First-principles data

compound & symmetry & functional & volume [Å³ per atom] & expt. \\
\hline
potassium silver selenide (KAg$_{3}$Se$_{2}$) & C2/m & r2SCAN meta-GGA & 24.2 & volume 23.98 Å³/atom (diffraction) \\
H$_{12}$SbTl$_{7}$ & Pm & r2SCAN meta-GGA & 22.7 & - \\
Ge$_{2}$MgNiO$_{6}$ & C2/c & r2SCAN+U & 10.8 & - \\
Ca-Ag-Ga-Al compound Ca$_{2}$AgGa$_{4}$Al$_{3}$ & P$\bar{4}$m2 & r2SCAN meta-GGA & 20.1 & - \\
AgFeLa$_{2}$N & P4/mmm & r2SCAN meta-GGA & 21.1 & - \\
Sr3Sb4S9 & Pna21 & r2SCAN+rVV10 & 25.0 & volume 25.43 Å³/atom (diffraction) \\
Mg-Au-Sn compound Mg$_{6}$AuSn$_{2}$ & Immm & r2SCAN meta-GGA & 24.5 & - \\
Ca3MgAg2 & P4/mmm & r2SCAN meta-GGA & 27.1 & - \\
hafnium zirconium palladium antimonide (Hf$_{2}$ZrPd$_{4}$Sb$_{4}$) & I$\bar{4}$2m & r2SCAN meta-GGA & 22.7 & - \\
Ca-Ni-Sn compound Ca$_{2}$Ni$_{3}$Sn$_{2}$ & Pmma & r2SCAN meta-GGA & 20.5 & - \\
AsB$_{2}$Mn$_{5}$ & I4/mcm & r2SCAN meta-GGA & 10.6 & - \\
barium lanthanum uranium arsenide (Ba$_{3}$La$_{2}$UAs$_{6}$) & C2/m & r2SCAN+rVV10 & 31.3 & - \\